HSE predicts that In5P3As2 (I-4m2) has a calculated E_g^dir of 1.005 eV. Experiment gives In5P3As2 (alloy, F-43m) a band gap of 0.93 eV (film, 4 K, photoluminescence).

LDA predicts that Te3MoO12 (Pmm2) (on the lattice of W3MoO12) has a calculated energy gap of 0.00 eV.

GFN1-xTB (tight binding) predicts that In5P4As (Imm2) (under uniaxial strain of +1.5% in the [010] direction) has a strain energy of 1.232 meV/atom and a uniaxial stress (+ tensile, − compressive) of 0.982 GPa.

PBE+U gives GdSeO3Cl (Pnma) a highest spin moment of any atom of 6.840 μB.